DFT results

At the r2SCAN level, LuAu3Sc2O6 [P63/mcm] shows a V/N of 14.4 Å3/atom. According to PBEsol, AuTaW [P4/nmm] has a density ρ of 18.72 g cm⁻³, an energy relative to competing phases of 81 meV per atom and a D(E$_{F}$) of 0.71 per eV per atom. At the r²SCAN, against HSE06's band edges level, a $\mathrm{Ni_{i}}$ center in AlO$_{3}$Y perovskite shows a position of the defect's donor level below E$_{CBM}$ of 2.98 eV, an acceptor ionisation energy (E$_{A}$ − E$_{V}$) of 6.59 eV and a distance of the deepest charge transition level from the closer band edge of 2.98 eV. At the r2SCAN level, SiZr [Immm] shows a V/N of 17.9 Å3/atom. In experiments on SiZr (Cmcm), the volume is 17.49 Å³/atom (diffraction).